Simulation summary

Formula; Space group; System; Method; Result; lab value
Ag₂MnSn; Fm3̄m, No. 225; -; WC; net magnetic moment 1.04 μB per atom; -
ordered Cd₀.₂₅Zn₀.₇₅S; P3m1, No. 156; +2.4% uniaxial strain parallel to [0001]; WC; calculated smallest direct gap 1.216 eV; Cd0.25Zn0.75S (alloy, P63mc): band gap 3.2 eV (film, optical absorption)
zinc-blende Sn₀.₅Ge₀.₅; -; -; AM05; bulk modulus 51 GPa; -
Al₂S₃ (aluminum sulfide); R3̄c, No. 167; -3% equibiaxial strain in (0001); PET-MAD-S 1.6 (machine-learned potential); lowest optical phonon at the zone centre (negative if imaginary) 174.8 cm⁻¹; -